r2SCAN meta-GGA run on Ba₃Th₂NpN₆ in C2/m finished: Np spin moment magnitude (with SOC) = 1.73 μB
r2SCAN meta-GGA run on Cs₂Mg₅Sn₃ in I4/mmm finished: unscreened intraband plasma energy = 1.56 eV, lowest unscreened intraband plasma energy over electric-field directions = 0.58 eV, energy of the lowest plasmon mode = 9.26 eV, solar-weighted absorptance of an optically thick sample = 51 %, daylight transmittance of a 10 nm film = 16 %, width of the hyperbolic region = 0.15 eV
r2SCAN meta-GGA run on Ag₂CoV₂S₆ in C2/m finished: V/N = 19.3 Å3/atom
r2SCAN meta-GGA run on CsZn4(BO3)(PO4)2 in P21/m finished: V/N = 14.7 Å3/atom [experiment: volume = 14.74 Å³/atom (296 K, diffraction)]
r2SCAN meta-GGA run on FeNiAs in P4/nmm finished: ⟨ε2^inter⟩ (800–2500 nm) = 22
r2SCAN meta-GGA run on Ba₄InIrO₈ in Cmmm finished: electron mass parallel to the a-axis = 11 m_0, electron effective mass along the c axis = 14 m_0, conduction-band effective mass along b = 14 m_0
HSE06 hybrid DFT run on ZnC4N2H4I2 in P21/m finished: calculated smallest valence-to-conduction band separation at the same k-point = 2.70 eV, bandgap calculated with spin–orbit coupling (SOC) = 2.54 eV, calculated lowest direct bandgap including spin-orbit interaction = 2.55 eV
r2SCAN meta-GGA run on LaYAu2Ga2 in P-3m1 finished: Fermi-level DOS including spin-orbit effects = 0.44 per eV per atom